Calculated properties

CrO3 (Ama2) was studied in r2SCAN+U, where its total magnetic moment per atom equals 0.00 μB per atom.
Within r2SCAN+rVV10, NaLiCoS$_{2}$ (P3m1) is found to have a total magnetic moment per atom of 0.00 μB per atom.
CsCl-type YZn was studied in DFT-r2SCAN, where its total magnetic moment per atom equals 0.00 μB per atom.
CrVO(PO$_{4}$) (Imma) was studied in r2SCAN+rVV10, where its total magnetic moment per atom equals 0.00 μB per atom.
Within r2SCAN+rVV10, TlTaXeCl6 (F-43m, cubic) is found to have a total magnetic moment per atom of 0.00 μB per atom.
Cs3Mo2F9 (R3m) was studied in DFT-r2SCAN, where its total magnetic moment per atom equals 0.00 μB per atom.
Within r2SCAN+U, Ba3NiNb2O9 (P-3m1) is found to have a total magnetic moment per atom of 0.00 μB per atom. As measured, it has a saturation moment per atom of 0.1467 μB (polycrystal, in a saturating field, 1.4 K, high-field DC magnetization).
Within DFT-r2SCAN, CaMoO$_{4}$ (I4$_{1}$/amd) is found to have a total magnetic moment per atom of 0.00 μB per atom.